Calculations on cubic trisodium bismuthide (110) (10.8 Å slab) with r²SCAN yield a surface energy of 0.37 J/m2.

Calculations on a neutral La-on-Y antisite (next to 12 Al and 4 Y) in LaY3Al8 in P-4m2 (24-atom cell) with GGA-PBE yield a mean outward shift of the defect site's first shell of neighbours of 0.029 Å and a largest shift of a host atom of 0.038 Å.

With r2SCAN+D3(BJ)-ATM, we obtain for scheelite-type thorium orthogermanate (001) (8.6 Å slab) an ionization energy of 7.04 eV.

With HSE, we obtain for a neutral Pb vacancy in Li2PbGeS4 in I-42m (32-atom cell) (remark: doubtful: the moment doesn't fit the electron count, so bands are partly filled on this k-mesh) a calculated widest gap near the Fermi level of 2.595 eV, a calculated gap between filled and empty levels of 0.000 eV, a net spin moment of the cell of 0.750 μB and a largest spin moment on one atom of 0.085 μB. When undoped Li2PbGeS4 (I-42m) is measured, the band gap is 2.41 eV.

With PW91, we obtain for Hf4AuZn in C2/m a volume of 20.2 Å³/atom.

With GGA-PBE, we obtain for CoNiCu (11-20) in P3m1 (6.3 Å slab) a mean distance to the nearest neighbour of 2.402 Å, a distance between the film's outermost nuclei of 5.013 Å and a shortest distance between two atoms of 2.323 Å.

Calculations on antifluorite potassium chloroplatinate (110) (3.4 Å slab) with PBE0@PBE yield a calculated band gap of 4.49 eV.

Calculations on InGaN2 in P3m1 with HSE06+D3(BJ) yield a calculated widest gap near the Fermi level of 1.329 eV and a calculated gap between filled and empty levels of 1.329 eV. As measured, In0.5Ga0.5N (alloy, wurtzite, P63mc) has a band gap of 1.75 eV (film, 295 K, optical absorption).